Computed values

According to DFT (r2SCAN), LiRhAs in Pnma has a ΔHf of -0.71 eV atom⁻¹.
At the DFT-PBE level, Sr₅Ge₃ in I4/mcm shows a ΔHf of -0.56 eV atom⁻¹.
At the DFT (r2SCAN) level, K₂UTaO₆ in Fm3̄m shows a ΔHf of -3.06 eV atom⁻¹.
At the HSEsol level, TlSe-type thallium indium diselenide shows a ΔHf of -0.61 eV atom⁻¹.
According to DFT (r2SCAN), YB₃O₆ (yttrium metaborate) in P1 has a ΔHf of -2.89 eV atom⁻¹.
At the DFT-PBE level, Be₁₀O₇N₂ in R3m shows a ΔHf of -2.27 eV atom⁻¹.
At the r2SCAN+U level, NaCrO₂ (sodium chromite) in R3m shows a ΔHf of -2.23 eV atom⁻¹. When NaCrO2 (hexagonal, R-3m) is measured, the formation enthalpy is -876.5 kJ/mol (298 K).
At the r2SCAN+D4 level, MoSeS (molybdenum sulfide selenide) in P3m1 shows a ΔHf of -0.87 eV atom⁻¹.
At the r2SCAN+U level, Li3Co2SbO6 in Fddd shows a ΔHf of -1.83 eV atom⁻¹.
At the DFT (r2SCAN) level, NaCuFe2Se3S in P1 shows a ΔHf of -0.60 eV atom⁻¹.
At the r2SCAN+U level, Cs₂CrCl₄ (cesium tetrachlorochromate(II)) in Cmce shows a ΔHf of -1.94 eV atom⁻¹.
At the DFT (r2SCAN) level, CaEu₂H₆ in P6̄ shows a ΔHf of -0.67 eV atom⁻¹.
At the hybrid DFT (HSE06) level, Zn₃MoN₄ in Pmn2₁ shows a ΔHf of -0.23 eV atom⁻¹.
According to DFT-PBE, L12 FePd3 in Pm-3m has a ΔHf of -0.10 eV atom⁻¹. In the lab, it shows a formation enthalpy of -63.99 kJ/mol (high-temperature direct synthesis calorimetry).
At the DFT (r2SCAN) level, W4NiB4H in Immm shows a ΔHf of -0.26 eV atom⁻¹.
According to DFT (r2SCAN), NaBaYF₆ in P6̄2c has a ΔHf of -4.04 eV atom⁻¹.